r2SCAN run on ordered WS₀.₅Se₁.₅ (#156) (remark: doubtful: it includes the strain energy of another functional's geometry) finished: formation energy = -0.66 eV/atom
r2SCAN run on AlVO4 (P-421m) (remark: doubtful: it includes the strain energy of another functional's geometry) finished: formation energy = -2.71 eV/atom
SevenNet-0 (machine-learned potential) run on Tl₂PbSnF₆ (#123) (remark: without LO-TO splitting) finished: highest optical phonon frequency at Γ = 368 cm^-1
AM05 run on CdZn₃S₂Te₂ (#35) finished: CBM effective mass = 0.11 m₀
MACE-MPA-0 (machine-learned potential) run on body-centered cubic Ag finished: atomic volume = 18.3 Å³/atom [measured: Ag (Fm-3m): volume 17.05 Å³/atom (293 K, diffraction)]
PBE run on Fe₂Pt₂Cu₃ (#139), at the lattice parameters of Fe₂Pt₂Ni₃ finished: average distance from each atom to its closest neighbor = 2.564 angstrom, mean bond length between the Cu site and its 12 nearest neighbours = 2.599 angstrom
PBE+U run on Cd2MnNb2O8 (C2/c) finished: atomic volume = 13.1 Å³/atom
r2SCAN+rVV10 run on ordered Zr₀.₅Ti₀.₅N (#187) finished: formation energy = -1.91 eV/atom
HSE06@PBE run on SnZnO₂ (#39) finished: theoretical band gap Eg = 2.39 eV
PBE+U run on Na6CoSi2O8 (P-1) finished: magnetic moment = 0.18 Bohr magnetons per atom
PBEsol run on ZrWN2 (P-6m2), at 4 GPa finished: theoretical band gap Eg = 0.00 eV
PBEsol run on GeBi₂Se₂Te₂ (#44) finished: formation energy = -0.13 eV/atom
PBEsol run on Cu₂GaAlO₄ (#164) finished: theoretical band gap Eg = 1.37 eV [measured: CuAl0.5Ga0.5O2 (alloy, R-3m): band gap 2.84 eV (optical absorption)]
HSE06@PBE run on WS₂, atomically thin sheet, at the lattice parameters of WSe₂ finished: ionisation energy = 5.63 eV
revPBE run on TiSiO₄ (#65) finished: CBM effective mass = 0.86 m₀
PBE run on Hf3Zr2S10, sheet finished: ionisation energy = 6.44 eV
AM05 run on MnTiPSb (P3m1), at 2 GPa finished: magnetic moment = 0.68 Bohr magnetons per atom
PBE+U run on EuGaSn (#63) finished: formation energy = -0.57 eV/atom
PW91 run on PtTe₂, atomically thin sheet finished: frequency of the lowest Γ-point optical mode (negative values denote imaginary frequencies) = 125.1 cm^-1
rev-vdW-DF2 run on Zr₂TiMoS₈ (#10), +2% [100] uniaxial strain finished: electronic density of states near the Fermi level (within about 0.4 eV) = 0.412 states/eV per atom, E_strained − E_unstrained = 3.199 meV per atom, uniaxial stress (+ tensile, − compressive) = 2.619 GPa
GLLB-SC run on ordered Sn₀.₂₅Ge₀.₇₅O₂ (#71) finished: hole conductivity effective mass (directional harmonic mean) = 1.705 m₀
r2SCAN run on Cd₃MgCu₂O₆ (#157) finished: theoretical band gap Eg = 0.00 eV
PET-MAD-S 1.6 (machine-learned potential) run on Hf₅SiN₈ (#82) finished: atomic volume = 12.8 Å³/atom
PBE run on Ga4AsSb3 (P-43m) finished: Hill-averaged shear modulus GH = 29.50 GPa, Hill Young's modulus EH = 72.54 GPa, C11 = 70.41 GPa, C12 = 31.84 GPa, C44 = 39.22 GPa